Experiment gives MgO (Fm-3m) a shear modulus of 130.8 GPa, a Young's modulus of 310 GPa (ceramic, typical value), a C11 of 297.1 GPa (single crystal, 298 K, adiabatic), a C12 of 92 GPa (cubic, single crystal, 298 K) and a C44 of 156 GPa (300 K). When MgO (Fm-3m) is calculated with DFT-PBE, the Hill shear modulus is 120.0 GPa, the Hill Young's modulus E$_H$ is 285.1 GPa, the stiffness matrix element C11 is 275.1 GPa, the stiffness matrix element C12 is 91.09 GPa and the stiffness matrix element C44 is 143.3 GPa.
When rhombohedral TiTa$_6$ (R$\bar{3}$, #148) (+0.75% (0001) biaxial strain) is calculated with EAM (force field), the E$_{strain}$ is 1.878 meV/atom and the direction-averaged in-plane stress σ$_{ip}$ (positive for tension) is 2.211 GPa.
We ran HSE03 on a freestanding sheet of SnScSbTe$_4$ (remark: doubtful) and found that its CBM depth below vacuum is 5.0 eV.
When tetragonal In$_2$PAs (P$\bar{4}$m2, #115) (ε_[001] = +2.25%, uniaxial) is calculated with DFT-PBEsol, the theoretical energy band gap is 0.0 eV.
When orthorhombic TiTaNbN$_3$ (Imm2, #44) (+2.4% (010) biaxial strain) is calculated with DFT-r2SCAN, the V/N is 11 Å³ per atom.
When hexagonal MoSeTe (P$\bar{6}$m2, #187) ((0001) biaxial strain, ε$_∥$ = +2%, ε$_⊥$ = 0) is calculated with HSE06@PBE, the theoretical direct band gap is 0.930 eV.
When hexagonal Al$_2$CO (P$\bar{6}$m2, #187) is calculated with SevenNet-0 (machine-learned potential), the lowest Γ-point phonon frequency excluding acoustic modes (imaginary reported as negative) is 280.8 1/cm.
When AlB2-type LuB$_2$ (P6/mmm, #191) (-1.5% (0001) biaxial strain) is calculated with PET-MAD-S 1.6 (machine-learned potential), the E$_{strain}$ is 5.435 meV/atom and the direction-averaged in-plane stress σ$_{ip}$ (positive for tension) is -5.416 GPa.
In the lab, unstrained BN (hexagonal, P63/mmc) shows a highest zone-centre phonon of 1370 cm⁻¹ (Lorentz oscillator parameters from literature infrared data). We ran PBEsol+D3(BJ) on wurtzite BN (ε_[0001] = -1.5%, uniaxial) (remark: without LO-TO splitting) and found that its highest Γ-point phonon frequency is 1138 1/cm.
We ran DFT (LDA) on trigonal ZnSiN$_2$ (P3m1, #156) and found that its directionally averaged hole effective mass (harmonic mean) is 0.792 m_0.
When Fe2Co2PtNi (Amm2) (+2.4% biaxial strain in the (010) plane) is calculated with revPBE, the magnetic moment per atom is 1.6 Bohr magnetons per atom.
We ran DFT-r2SCAN on a sheet of Zr2S3Se (+1.6% biaxial strain in its plane) and found that its average nearest-neighbor distance is 2.576 Å, its thickness between the outermost atoms is 3.205 Å, its shortest Se–X distance (X in the first shell) is 2.684 Å and its first-shell Se bond distance (max.) is 2.770 Å.
We ran DFT-r2SCAN on cubic SiTi (Fm$\bar{3}$m, #225) and found that its V/N is 16 Å³ per atom.
When cubic W$_3$Al (Pm$\bar{3}$n, #223) is calculated with rVV10, the V/N is 16 Å³ per atom.
We ran DFT-PBEsol on Pb (Im-3m) (remark: doubtful: the cell is unstable against strain in DFT) and found that its stiffness matrix element C11 is 33.13 GPa, its stiffness matrix element C12 is 55.24 GPa and its stiffness matrix element C44 is 21.36 GPa.
In the lab, unstrained Ge (Fd-3m) shows a volume of 22.63 Å³/atom (diffraction). When hexagonal-diamond Ge (P63/mmc) (+2.4% biaxial strain in the (0001) plane) is calculated with rev-vdW-DF2, the V/N is 25 Å³ per atom.
When monoclinic Sc$_5$InN$_6$ (P2/m, #10) is calculated with DFT-PBEsol, the unit-cell parameter a is 5.509 Å, the cell length b is 3.185 Å, the cell parameter along the c axis is 7.779 Å, the crystal density is 5.154 g/cm3, the average nearest-neighbor distance is 2.224 Å and the conventional-cell β is 90.31 deg.
When rhombohedral Na$_2$Nb$_2$O$_3$Se$_3$ (R3, #146) is calculated with r2SCAN+D3(BJ), the electron effective mass is 0.99 m_0.
Measurements on unstrained VSe (P63/mmc) find a volume of 16.59 Å³/atom (diffraction). We ran MACE-MPA-0 (machine-learned potential) on orthorhombic VSe (Cmcm, #63) (+1% (001) biaxial strain) (remark: doubtful: it relaxed to a cell whose proportions differ from the given one's by over 8%) and found that its V/N is 18 Å³ per atom.
When CsAu3Se2 (P-3m1) (-2.25% biaxial strain in the (10-10) plane) is calculated with GW (G0W0@PBE), the theoretical direct band gap is 2.055 eV.
We ran DFT-PBEsol on trigonal Sn$_2$GeTe$_3$ (P$\bar{3}$m1, #164) (-1% (0001) biaxial strain) and found that its direction-averaged in-plane stress σ$_{ip}$ (positive for tension) is -0.687 GPa.
When hexagonal PbSiC$_2$ (P$\bar{6}$m2, #187) is calculated with DFT-r2SCAN (remark: doubtful: it includes the strain energy of another functional's geometry), the ΔH$_f$ is 1.6 eV/atom.
When orthorhombic Ba$_2$Si$_3$Ge (Imm2, #44) (+3% strain along the [010] axis, no transverse cell relaxation) is calculated with PET-OMat-S (machine-learned potential), the E$_{strain}$ is 4.576 meV/atom and the uniaxial stress (tension positive) is 1.805 GPa.
We ran DFT-PBE on orthorhombic TaSbO$_5$ (Cmcm, #63) (at a pressure of 1.5 GPa) and found that its V/N is 18 Å³ per atom.
We ran PBE+U on rhombohedral EuAl$_7$Ge$_3$ (R$\bar{3}$c, #167) and found that its largest on-site spin moment is 6.730 Bohr magnetons.
We ran DFT-PBEsol on orthorhombic Mn$_2$AuAl (Pmmm, #47) and found that its unit-cell parameter a is 2.802 Å, its cell length b is 3.703 Å, its cell parameter along the c axis is 5.421 Å, its crystal density is 9.855 g/cm3, its average nearest-neighbor distance is 2.635 Å and its shortest Au–X distance (X in the first shell) is 2.711 Å.
In the lab, unstrained SrRuO3 (perovskite, Pnma) shows an ordered moment of 1.4 μB (for Ru, neutron diffraction). We ran PW91 on tetragonal SrRuO$_3$ (I4/mcm, #140) (ε_[110] = +2%, uniaxial) and found that its density of states within about 0.2 eV of the Fermi energy is 0.442 states/eV per atom, its spin polarization near the Fermi level is -37.88 % and its largest on-site spin moment is 1.289 Bohr magnetons.
We ran GFN1-xTB (tight binding) on orthorhombic GeSi$_3$ (Imm2, #44) (+0.5% (010) biaxial strain) and found that its lowest Γ-point phonon frequency excluding acoustic modes (imaginary reported as negative) is 68.57 1/cm.
When InGa2AlSe6 (R3) (-1.6% biaxial strain in the (0001) plane) is calculated with DFT-PBEsol, the E$_{strain}$ is 5.497 meV/atom and the direction-averaged in-plane stress σ$_{ip}$ (positive for tension) is -2.531 GPa.
We ran MACE-MPA-0 (machine-learned potential) on hexagonal LuAl$_5$ (P6/mmm, #191) and found that its stiffness matrix element C44 is 17.11 GPa, its Hill-averaged Poisson ratio is 0.360, its longitudinal wave speed c$_L$ in a polycrystal is 4.954 km s⁻¹, its polycrystalline shear wave velocity is 2.315 km s⁻¹ and its θ$_D$ from the mean sound velocity is 291.2 K.
We ran DFT-PBEsol on trigonal MgCdZn$_4$O$_6$ (P3m1, #156) (ε_[1$\bar{1}$00] = +1.5%, uniaxial) and found that its E$_{strain}$ is 0.972 meV/atom and its uniaxial stress (tension positive) is 1.573 GPa.
In the lab, CsCl (Pm-3m) shows a band gap of 8.2 eV. When rock-salt CsCl is calculated with GW (G0W0@PBE), the theoretical direct band gap is 7.606 eV.